r²SCAN predicts that Sr3Zn3Sb4 [I-43d] has a mean atomic volume of 26.8 Å³/atom.
HSE06 gives HfGeO4 [I41/amd] a mean atomic volume of 11.6 Å³/atom. When HfGeO4 (I41/a) is measured, the volume is 10.34 Å³/atom (diffraction).
r2SCAN+rVV10 gives trigonal lithium thorium phosphide (Li₂ThP₂) [P3̄m1] a mean atomic volume of 20.6 Å³/atom.
HSE06 gives tetragonal Ga2 Ge1 N4 Zn1 [P4̄2m] a mean atomic volume of 11.3 Å³/atom.
r2SCAN+rVV10 gives α-CsPbI₃ [Pm3̄m] a mean atomic volume of 49.3 Å³/atom. When CsPbI3 (Pnma) is measured, the volume is 44.39 Å³/atom (293 K, diffraction).
r2SCAN+rVV10 predicts that Re2Cu8Al5 [I4/mmm] has a mean atomic volume of 12.6 Å³/atom.
r2SCAN+rVV10 gives monoclinic lithium molybdenum oxide (Li₂MoO₄) [C2/c] a mean atomic volume of 9.8 Å³/atom. When Li2MoO4 (R-3) is measured, the volume is 13.49 Å³/atom (150 K, diffraction).
PBEsol predicts that orthorhombic Zr₇Zn intermetallic [Cmm2] has a mean atomic volume of 21.3 Å³/atom.
r²SCAN predicts that NaBiTi2O6 [R3] has a mean atomic volume of 11.8 Å³/atom.
r2SCAN+rVV10 gives PtI2 [Pnma] a mean atomic volume of 34.7 Å³/atom.
PBEsol predicts that tetragonal MgRh₄Ir₄ intermetallic [I4/mmm] has a mean atomic volume of 14.0 Å³/atom.
r²SCAN gives hexagonal As2 Lu3 Ru3 Si1 [P6̄2m] a mean atomic volume of 17.0 Å³/atom.
r2SCAN+rVV10 predicts that tetragonal potassium tin bromide (KSn₂Br₅) [I4/mcm] has a mean atomic volume of 30.8 Å³/atom.
r²SCAN gives monoclinic C2 N2 Pt1 [Cm] a mean atomic volume of 18.9 Å³/atom.
r²SCAN gives orthorhombic cesium tin iodide (CsSnI₃) [Pmmm] a mean atomic volume of 47.1 Å³/atom. In experiments on CsSnI3 (Pnma), the volume is 43.59 Å³/atom (300 K, diffraction).
r²SCAN gives gamma-Bi₂WO₆ a mean atomic volume of 13.9 Å³/atom. In the lab, it shows a volume of 13.53 Å³/atom (296 K, diffraction).
r²SCAN predicts that tetragonal B1 Ca2 N2 Pd1 [P4/mmm] has a mean atomic volume of 14.6 Å³/atom.
r2SCAN+rVV10 gives tetragonal strontium yttrium arsenide (Sr₂Y₅As₅) [I4/mmm] a mean atomic volume of 29.4 Å³/atom.
HSE06 gives B1 YN a mean atomic volume of 14.6 Å³/atom. In experiments on it, the volume is 14.65 Å³/atom (diffraction).
r2SCAN+rVV10 gives orthorhombic Br2 Cl1 I1 Pb2 [Pmc2₁] a mean atomic volume of 30.7 Å³/atom.
r²SCAN predicts that trigonal zirconium molybdenum antimonide (Zr₄MoSb) [P3̄m1] has a mean atomic volume of 20.9 Å³/atom.
HSE06 gives tetragonal indium sulfide (InS) [I4/mcm] a mean atomic volume of 25.9 Å³/atom. Measurements on InS (Pnnm) find a volume of 23.29 Å³/atom (diffraction).
r²SCAN gives tetragonal As2 Br1 Si1 Y4 [I4/mmm] a mean atomic volume of 24.8 Å³/atom.
r²SCAN gives CsPb2Ta3O10 [Amm2] a mean atomic volume of 15.2 Å³/atom.
r²SCAN predicts that rhombohedral scandium aluminum fluoride (ScAlF₆) [R3̄] has a mean atomic volume of 13.0 Å³/atom.
r²SCAN gives cubic niobium nitride (Nb₃N₄) [Pm3̄m] a mean atomic volume of 11.3 Å³/atom.
r²SCAN gives tetragonal La₂PdIn₈ intermetallic [P4/mmm] a mean atomic volume of 25.5 Å³/atom.
r2SCAN+rVV10 gives orthorhombic Cu2 Ge1 O4 Zn1 [Pmn2₁] a mean atomic volume of 11.5 Å³/atom.
r²SCAN gives orthorhombic MgAuIn intermetallic [Pnma] a mean atomic volume of 20.6 Å³/atom.
r²SCAN predicts that cubic Na₃Mg intermetallic [Pm3̄m] has a mean atomic volume of 32.6 Å³/atom.
PBE predicts that monoclinic BaAu₂Bi₂ intermetallic [P2₁/m] has a mean atomic volume of 29.7 Å³/atom.
r2SCAN+rVV10 predicts that tetragonal sodium tantalum niobium oxide (NaTa₂Nb₂O₆) [P4/mmm] has a mean atomic volume of 12.5 Å³/atom.